Calculated properties

ScSi (Cmcm), randomly placed Si atoms on Sc sites, 6.2 per 100 lattice sites, or 12% of the Sc sites / DFT-PBEsol (remark: many defects may have changed form on relaxing) / shortest Sc–Sc distance: 3.21 Å / shortest Sc–Si distance: 2.64 Å / shortest Si–Si distance: 2.29 Å
α-quartz SiO2 (P3221), Pt on Si's site, charge +1, spin 1/2, about C2 symmetry, nucleus: Pt with 4 O at 1.83 to 1.89 Å, part of the defect and with the most spin / DD-PBE0 on HSE06 geometries (remark: the ground state is unsure) / N↑ − N↓ in the atom's Voronoi cell: 0.404 electrons
gas-phase dissociative ionization e⁻ + IrMeCl → IrCl + CH3⁺ + 2 e⁻ / PBE0-D3(BJ)//ωB97X-D3(BJ) (remark: not checked against measurements; a ground state's spin is unsure) / thermochemical reaction threshold ΔE(0 K): 12.68 eV
In-Ga-O in the amorphous phase (In:Ga at. ratio 2:1), O atom (bonded to 4 In; 3.26 Å from the defect) at interstitial H (charge -1; as a hydroxyl; nearest metals In at 2.4 Å, In at 2.6 Å, In at 2.7 Å, In at 2.8 Å and Ga at 3.1 Å) / LAK on r2SCAN geometries (remark: such values missed their lab check; a learned potential made the glass; metals trap two of the electrons, and in HSE06 such forms are almost never as stable as charge +1; the sign means little, as η is near 1) / electric quadrupole coupling constant C_Q of the O-17 nucleus: 1.68 MHz
a shorted capacitor of polar (Pca21) ZrO2 (001) between Mo(110) electrodes, 8 cation planes thick, bcc Mo strained to fit the film, abrupt single-domain model, polarization counted from cubic fluorite / PBEsol on r2SCAN+rVV10 geometries (remark: not checked against measurements) / out-of-plane electric field in the film (negative when opposite to the polarization): -1.1 MV/cm
SiI₄/Si(100)-(2×1)-Cl (one Cl bonded to each dimer atom), adsorbed without dissociation, 0.85/nm² / rev-vdW-DF2//r2SCAN+rVV10 (remark: not checked against measurements) / binding energy to the surface (negative if bound): -0.38 eV
an isolated pair of neutral Ne and P atoms, lowest electronic state found, classical scattering by the repulsive part of the potential, Ne striking P at rest, by laboratory energy / scalar-relativistic r2SCAN (remark: not checked against measurements) / nuclear stopping cross section at 165 eV: 174 eV Å² / nuclear stopping cross section at 495 eV: 305 eV Å² / nuclear stopping cross section at 1652 eV: 431 eV Å² / nuclear stopping cross section at 4955 eV: 514 eV Å²
α-alumina (R3̄c, rhombohedral), palladium-on-aluminum substitution (Pd_Al), N↑ − N↓ equivalent to 1 μB at q = -2 and 0 μB at q = -3 / DFT (r2SCAN) (remark: such values missed their lab check) / emission bandwidth at 0 K for hole capture by a center of charge -3: 0.56 eV
a free-standing (-101) film of 8 cation layers cut from monoclinic (P21/c) ZrO2, 2×1 cell, bare / r2SCAN on r2SCAN+rVV10 geometries (remark: not checked against measurements) / surface energy σ (mean of both faces): 1.47 J/m² / excess energy over the monoclinic bulk crystal (space group P21/c): 404.3 meV per cation / absolute value of the vacuum-level discontinuity across the film: 0.00 eV
chlorine loss from adsorbed SiH₂Cl₂ (SiH₂Cl₂* → SiH₂Cl* + Cl*) on the Si/Ti-terminated C54-TiSi₂(131) slab with bulk axes a < b < c / RPBE//rev-vdW-DF2 (remark: it probably has a faster way to split) / activation energy from the adsorbed reactant: 0.31 eV / E_a,app (from the gas-phase reactant): -0.34 eV
Hf₀.₅Zr₀.₅O₂ in the polar orthorhombic Pca2_1 structure with Y replacing 6.25% of the cations and O vacancies on 1.56% (compensating) and 1.56% (uncompensated) of the O sites, zero pressure, one Hf₁₅Zr₁₅Y₂O₆₂ SQS / DFT (LDA) (remark: not checked against measurements) / tr(ε^S)/3 (static, relative): 23.3 / average high-frequency dielectric constant ε_∞: 5.56 / ε_a at fixed strain (static, long axis): 20.1 / constant-strain static dielectric constant, b-axis component: 24.6 / low-frequency dielectric constant along [001], the polar axis, at constant strain: 25.0
SiMe3Cl adsorbed on Co(0001), with a full layer of H in fcc hollows, adsorbed without dissociation, 1.19/nm² / r2SCAN+rVV10 / d_min(H_ads···Co_surf), nonbonded: 3.04 Å
bare Mo(110), reaction Mo(cht)(CO)3 → Mo(cht)(CO)2* + CO* (Mo(cht)(CO)3 = tricarbonyl(cycloheptatriene)molybdenum) at a full inhibitor layer of (dimethylamino)trimethylsilane (bound by SiMe3(NMe2) → SiC5H14N* + ½ H2; 2.0 per nm²), less one molecule per cell,, 1.54 nm² cell / optB88-vdW//r2SCAN+rVV10 (remark: not checked against measurements; from a constrained structure, not a true saddle) / saddle-point energy relative to the isolated reactants: -5.07 eV / E_a from the adsorbed state: -0.05 eV / increase in TS energy caused by the inhibitor, relative to the uninhibited surface, each at its best site: -0.42 eV
a-InGaZnO₄ cooled at a rate of 3 × 10¹² K/s, In atom (bonded to 6 O; 3.51 Å from the defect) at an O vacancy holding two H (charge 0; as two H on metals; the missing O was bonded to 2 In and 1 Ga; nearest metals Ga at 1.9 Å, In at 2.0 Å, In at 2.5 Å, Zn at 3.1 Å and Ga at 3.4 Å) / LAK on r2SCAN geometries (remark: such values missed their lab check, which had only other elements; a learned potential made the glass) / ¹¹⁵In NMR quadrupolar coupling parameter C_Q: 195 MHz
aqueous cleavage of the Si-O bond of Si(OH)2-O in the ring Si(OH)2O(Si(OH)2O) (a cluster model of strained SiO2) by HF2⁻, associative attack at 1 molar etchant, with 3 more water molecules included explicitly / ωB97M-V/SMD//B3LYP-D4 (remark: this method missed its lab check) / electronic energy of the pre-reaction complex with respect to the separated reactants: -70.1 kJ/mol / electronic energy of transition state 1 (silicon–fluorine bond formation) referenced to the infinitely separated reactants: -57.7 kJ/mol / ΔE_elec of the intermediate (adduct) vs. separated reactants: -120.4 kJ/mol / electronic energy of the second transition state (Si–O bond breaking with hydrogen transfer) with respect to the isolated reactants: -110.4 kJ/mol / relative electronic energy of the product complex (separated reactants set to zero): -179.4 kJ/mol
the gas-phase dissociative electron attachment e⁻ + Ti(vinyl)Cl3 → TiCl3⁻ + C2H3 / r2SCAN-D4//ωB97X-D3(BJ) (remark: not checked against measurements) / thermochemical reaction threshold ΔE(0 K): 0.78 eV
gaseous NbO(NH2)⁻, quartet, anion of: amidooxoniobium / ωB97X-D3(BJ) (remark: a ground state's spin is unsure) / Nb–O separation: 1.734 Å / Nb–N separation: 2.080 Å / N-Nb-O bond angle: 127 deg
Pt on Al(111) in pseudomorphic registry / RPBE (remark: the same calculation in r2SCAN+rVV10 missed its lab check on wetting) / ΔE per atom for adding monolayer 1 from unstrained bulk metal (< 0 for wetting): -0.94 eV / energy change per atom on transferring metal from its unstrained bulk to monolayer 2: 0.19 eV / energy change per atom on transferring metal from its unstrained bulk to monolayer 3: 0.15 eV / excess surface energy of the monolayer-covered substrate over the bare substrate, bulk-metal reference: -2.10 J/m² / −E_ads per atom for the first monolayer, relative to free atoms (positive = bound): 5.77 eV / energy cost per atom of placing the first monolayer in the second layer, with the substrate's top layer above it: -0.43 eV
O on freestanding ML-MoSe₂, coverage of 0.66 nm⁻² / rev-vdW-DF2//r2SCAN+rVV10 (remark: not checked against measurements) / binding energy to the surface (negative if bound): -3.13 eV / energy of adsorption from half an isolated O₂ molecule: -0.05 eV
clean GaN(0001)-2×2 with Ga adatoms, reaction PH3(g) → PH2* + H* (dissociative adsorption; PH2 goes to the Ga rest atom and H to the Ga adatom) at an adatom and the nearest rest atom (bare Ga and bare Ga), 1.05 nm² cell / r2SCAN+rVV10 / P-Ga bond length of the newly formed bond in the product: 2.35 Å / H-Ga bond length of the newly formed bond in the product: 1.82 Å
the reaction Al(C2H5)Cl2* → AlCl2* + C2H5* on Al-terminated Al3Ta(110) / rev-vdW-DF2 (remark: the saddle is mainly another motion than the bond's breaking) / stretched Al-C bond length in the TS geometry (bond breaking): 3.35 Å / absolute value of the transition-state imaginary frequency, frozen slab: 30 cm^-1 / net Bader charge of the adsorbate at the transition state: -1.14 e / ΔZPE‡ (forward): -0.01 eV
clean Si(001)-2×1 at an in-plane strain of −3.0%, reaction In (adatom) + Si (top layer) → In (top layer) + Si (adatom) (an adatom's exchange into the top layer), periodic surface cell, 2.22 nm² / transition-state theory on RPBE//r2SCAN+rVV10 (remark: not checked against measurements) / log10 k (k in s⁻¹) at 400 °C: 2.9 / log10 k (k in s⁻¹) at 600 °C: 5.3 / log10 k (k in s⁻¹) at 800 °C: 6.8 / log10 k (k in s⁻¹) at 1000 °C: 7.8
O vacancy in the vicinity of the a-In₃GaZn₂O₈/a-Al₂O₃ interface, mixed In/Zn coordination (3 In, 1 Zn), 5.4 Å inside a-In₃GaZn₂O₈ from interface 1, E_F at the top of the a-In₃GaZn₂O₈ valence band, μ set by molecular O₂ / hybrid DFT (HSE06) (remark: one site in one model; a charge may be bound only by the small cell; not checked against measurements) / defect formation energy E_f for q = +1: 1.14 eV
a-Si₃N₄ with an areal density of 4.3 per nm² for NH₂ and 4.3 per nm² for NH, reaction [C6H4S]H* + RuO4 → [C6H4S]ORuO2(OH)* at a full inhibitor layer of benzenethiol (bound by PhSH + NH2* → C6H5S* + NH3; 3.4 per nm²), less one molecule per cell,, cell footprint 1.16 nm², gas pressure set to 10 Pa / transition-state theory on r2SCAN+rVV10 (remark: not checked against measurements; from a constrained structure, not a true saddle; its edge-sharing tetrahedra may be unusually reactive; one patch of a glass that a learned potential made; the slab has a lower form; the true top may be higher; with estimated vibrations) / lg(r_net / s⁻¹) per site, competing pathways excluded, T = 150 °C: -4.3 / lg(r_net / s⁻¹) per site, competing pathways excluded, T = 250 °C: -3.5 / lg(r_net / s⁻¹) per site, competing pathways excluded, T = 350 °C: -2.9
cubic gold (Au) (Fm3̄m, cubic) / RPBE on rescaled r2SCAN geometries (remark: not checked against measurements) / area-normalised bulk conductance in the ballistic limit ([11̄0] direction, 300 K): 0.873 ×10¹⁵ S/m²
Cu substituting for Si at the (211) twin boundary in C11b MoSi2, one solute atom per 0.85 nm² / DFT (r2SCAN) (remark: not checked against measurements) / Rice-Wang ΔW_sep per solute, most favorable free-surface site on either side of the fracture (< 0 embrittling): 0.30 eV / W_sep(segregated) − W_sep(clean), solute at the lowest-energy site on either fracture surface: 0.06 J/m² / surface segregation energy from a substitutional site in bulk MoSi₂, solute at its most stable site on either fracture surface (negative if bound): -0.75 eV
orthorhombic calcium monosilicide (CaSi) (Cmcm, orthorhombic), Si_Ca-V_Ca pair / DFT (r2SCAN) (remark: not checked against measurements; a lower path may exist; uses lower magnetic states in which it wasn't relaxed) / ΔV_m (c axis): -3.4 Å^3 / Vineyard attempt frequency along c: 23 THz / magnitude of the imaginary frequency at the saddle point along c: 5.6 THz
Hf(NH₂)Br* → Hf(HBr)(NH)* on Hf/N-terminated HfN(100) / harmonic transition-state theory on r2SCAN+rVV10//rev-vdW-DF2 (remark: the same calculation in rev-vdW-DF2 missed its lab check on barriers; the program warned about an electronic state; probably too high; only an estimate, as no saddle converged) / log10 of the forward rate constant in s⁻¹ at 200 °C: -17.5 / log10 of the forward rate constant in s⁻¹ at 300 °C: -11.8 / log10 of the forward rate constant in s⁻¹ at 400 °C: -7.9
the aqueous cleavage of the Si-N bond of Si(NHSiH3)2(NH2)-NH2 (a cluster model of silicon nitride) by water (helped by H2PO4⁻), 3 further explicit waters, etchant at 1 mol/L, associative path / ωB97M-V/SMD//B3LYP-D4 (remark: this method missed its lab check) / ΔG(INT3, adduct) vs. separated reactants at 25 °C: 2.9 kJ/mol / free energy of the adduct INT4 relative to the isolated reactants at 25 °C: -19.8 kJ/mol / free energy of TS5 (Si-O bond breaking) at 25 °C with respect to the separated reactants: 26.5 kJ/mol / G_rel of the 5th intermediate (adduct, T = 25 °C, referenced to separated reactants): -11.7 kJ/mol / free-energy change at 25 °C on going from the separated reactants to the sixth transition state (cleavage of the Si-N bond): 4.8 kJ/mol / Gibbs free energy of the product complex relative to the separated reactants at 25 °C: -54.0 kJ/mol
hydroxylated m-HfO₂(1̄11) with terminal and bridging OH coverages of 2.3 and 2.3 nm⁻², surface O atom (bonded to 2 Hf, and to Hf of the adsorbate; 0.6 Å below the adsorbate-free surface's top heavy atom) beside the adsorbed product of the step (O)2Hf(NMe2)2* + H2O → (O)2Hf(NMe2)(OH)* + HNMe2 (earlier: Hf(NMe2)4 binds at O-H and loses NMe2 as HNMe2, then the grafted group loses NMe2 as HNMe2 to another O-H), surface coverage 0.76 nm⁻² / r2SCAN+rVV10 (remark: the product may have lower forms) / O-Hf bond length (min): 2.09 Å / longest O–Hf bond length: 2.23 Å / bond length between surface O and adsorbate Hf: 1.98 Å
hexagonal AgMgY (P6̄2m, hexagonal) / DFT (r2SCAN) / a: 7.663 Å / length of lattice vector c: 4.155 Å [measured: a = 7.661, c = 4.138 Å]
ZB gallium arsenide, ruthenium interstitial (Ruᵢ) / hybrid DFT (HSE06) / nearest-neighbour Ru–Ga distance, charge state +2: 2.56 Å / nearest-neighbour Ru–Ga distance, charge state +1: 2.53 Å / nearest-neighbour Ru–Ga distance, charge state 0: 2.52 Å